Computed values

Sn2CdBeP4 in No. 82
functional: PET-MAD-S 1.6 (machine-learned potential)
E_f: -0.22 eV atom⁻¹

(100) monoclinic scandium sesquioxide surface, 10.8 Å thick film
functional: DFT-PBE
ionization potential (IP): 5.75 eV

ordered Ga0.75Al0.25P in No. 115
functional: DFT-r2SCAN
cell length a: 3.863 Å
lattice parameter c: 10.90 Å

ordered Hf0.5Zr0.5S1.5Se0.5 in No. 156, As incorporated on the S sublattice (site 1 of 3), 1 out of 12
functional: DFT (LDA)
remark: doubtful: it includes the strain energy of another functional's geometry
energy of substitution: 2.62 eV

BiCdS2Br in No. 12, neutral Bi vacancy, 30-site supercell
functional: DFT-PBEsol
calculated largest spacing between adjacent energy levels near the Fermi level: 1.376 eV
calculated highest occupied to lowest unoccupied eigenvalue gap: 0.000 eV

ScN (scandium(III) nitride) in No. 139, neutral N vacancy, biaxially strained by +1.6% in the (001) plane, supercell of 32 atoms, nitrogen-rich
functional: PET-OMat-S (machine-learned potential)
formation energy E_f: 3.44 eV

orthorhombic magnesium silicon nitride
functional: revPBE
calculated largest spacing between adjacent energy levels near the Fermi level: 4.039 eV
calculated highest occupied to lowest unoccupied eigenvalue gap: 4.039 eV
experimental value: band gap = 5.6 eV (wurtzite-type superstructure, orthorhombic, powder, X-ray absorption and emission spectroscopy)

CuNi in No. 221, Ge incorporated on the Cu sublattice, 6.25% Ge doping
functional: DFT-PBEsol
cell length a: 2.789 Å
mean dopant-site bond length (CN = 8): 2.384 Å
volume change per atom: 0.449 %

(11-20) CdSnSbBi surface in No. 160, 4.7 Å thick film
functional: PBE+D3(BJ)
ionization potential (IP): 4.52 eV

CrP, (100) film, about 8 Å thick
functional: DFT-r2SCAN
WF: 4.96 eV

ordered BiSbS1.5Te1.5, Ti incorporated on the Sb sublattice (6-fold site) in a sheet, 1 out of 4
functional: WC
calculated largest spacing between adjacent energy levels near the Fermi level: 0.848 eV
calculated highest occupied to lowest unoccupied eigenvalue gap: 0.050 eV

(11-20) Al2GaP2As surface in No. 156, 3.9 Å thick film
functional: DFT-r2SCAN
conduction band minimum below the vacuum level: 3.68 eV

ordered Hf0.5Zr0.5O2 in No. 11
functional: DFT-PBEsol
smallest interatomic separation: 2.068 Å

Co6MoNb in No. 187, Au incorporated on the Co sublattice (site 2 of 2), 1 out of 18
functional: DFT-PBEsol
electronic density of states near the Fermi level (within about 0.4 eV): 0.919 states/eV per atom
spin polarization P close to the Fermi level: -9.21 %
net magnetic moment of the simulation cell (spin only): 5.353 μ_B
largest on-site spin moment: 0.422 μ_B

GaP in R-3m, neutral Ga-on-P antisite, 28-atom cell
functional: DFT-HSE06
remark: doubtful
net magnetic moment of the simulation cell (spin only): 0.250 μ_B
largest on-site spin moment: 0.041 μ_B

(110) L10 GaMn surface in No. 123, 3.8 Å thick film
functional: AM05
remark: doubtful: it includes the strain energy of another functional's geometry
γ_surf: 1.85 J/m²

NbNiSi in F-43m, Co substituting for Ni, 25% Co
functional: DFT-PBE
electronic density of states near the Fermi level (within about 0.4 eV): 0.704 states/eV per atom

LuSi2 in P6/mmm, neutral Si vacancy, 36-atom cell
functional: DFT-PBE
electronic density of states near the Fermi level (within about 0.4 eV): 0.447 states/eV per atom

(100) AlGa2AsSb2 surface in No. 44, 8.6 Å thick film
functional: HSE06@PBE
ionization potential (IP): 4.97 eV

(11-20) LiNbO3-type lithium metatantalate surface, 5.2 Å thick film
functional: DFT-PBEsol
remark: doubtful: it includes the strain energy of another functional's geometry
γ_surf: 1.13 J/m²

(001) rock-salt caesium chloride surface in No. 225, 10.4 Å thick film
functional: DFT-PBE
conduction band minimum below the vacuum level: 1.08 eV

CaHF (calcium fluoride hydride) in No. 216
functional: DFT-PBEsol
cell length a: 5.398 Å
density: 2.537 g/cm3
nearest-neighbor distance averaged over all atoms: 2.337 Å
smallest interatomic separation: 2.337 Å

spinel cadmium gallium oxide, Zn incorporated on the Ga sublattice, 1 out of 8
functional: DFT (LDA)
net magnetic moment of the simulation cell (spin only): 1 μ_B
largest on-site spin moment: 0.132 μ_B

LiNO2 in No. 44
functional: SevenNet-l3i5 (machine-learned potential)
average volume per atom: 10.8 Å³/atom